Calculated properties

* In2GaP3 (P3m1), Ge substituting for In (site 2 of 2), 1 in 8: LAK (remark: doubtful: it includes the strain energy of another functional's geometry) substitution energy 1.70 eV
* ordered GaP<sub>0.8</sub>Sb<sub>0.2</sub>(100) slab (Imm2, No. 44), 6.0 Å film: GGA-PBEsol electron affinity 4.82 eV
* Y2Sc5N7 (R-3m): GGA-PBEsol lattice constant a 3.243 Å, lattice constant c 55.59 Å
* PtCoO2 (R-3m): DFT-LDA density of states within about 0.4 eV of the Fermi level 0.233 states/eV per atom
* ordered Sn<sub>0.2</sub>Si<sub>0.8</sub>C (R3m, No. 160), N at the C position (N<sub>C</sub>) (site 4 of 5), 1 in 15: GGA-PBE substitution energy -0.07 eV
* ScAg, (110) slab, about 12 Å thick, with Mg for the outermost Sc: GGA-PBE density of states within about 0.2 eV of the Fermi level 0.770 states/eV per atom
* Cs2NO8I (I-4m2): r²SCAN (remark: doubtful: the average over energy may be far from the value at the Fermi level itself, and can even change the other way) density of states within about 0.4 eV of the Fermi level 0.640 states/eV per atom
* TaC (P63mc): GGA-PBEsol (remark: doubtful: the average over energy may be far from the value at the Fermi level itself, and can even change the other way) density of states within about 0.2 eV of the Fermi level 0.364 states/eV per atom
* HfWCN (P3m1, No. 156), neutral H in an interstitial position (H<sub>i</sub>), 36-atom cell, from the pure elements: PET-OMAD-S (machine-learned potential) defect formation energy -0.03 eV
* In(001) slab (I4/mmm, No. 139), 6.8 Å film: r²SCAN (remark: doubtful) work function 4.27 eV [experiment: In (I4/mmm): work function 4.12 eV]
* ordered AlP<sub>0.5</sub>As<sub>0.25</sub>Sb<sub>0.25</sub>(010) slab (Cm, No. 8), 10.1 Å film: PET-OMAD-S (machine-learned potential) surface energy 0.74 J/m²
* ordered GaSe<sub>0.5</sub>S<sub>0.5</sub> (P3m1, No. 156), two-dimensional crystal, 1 layer: PBE+D3(BJ) (remark: doubtful) electron affinity 3.89 eV
* SnSeS (Imma, No. 74): PET-MAD-S 1.6 (machine-learned potential) volume 25.3 Å³ per atom
* rock-salt ZrN (Fm-3m): GGA-PBE density of states within about 0.2 eV of the Fermi level 0.327 states/eV per atom, mean Fermi velocity 10.32 10⁵ m/s
* AgCuAl<sub>3</sub>(11-20) slab (P3m1, No. 156), 4.2 Å film: PET-OMat-S (machine-learned potential) surface energy 0.82 J/m²
* Ga<sub>6</sub>P<sub>5</sub>As (R3, No. 146), Si at the Ga position (Si<sub>Ga</sub>) (site 3 of 4), 1 in 12: GGA-PBE lattice constant a 6.785 Å, lattice constant c 19.14 Å, mean distance from the doped site to its 4 nearest neighbours 2.299 Å, change in volume per atom -0.384 %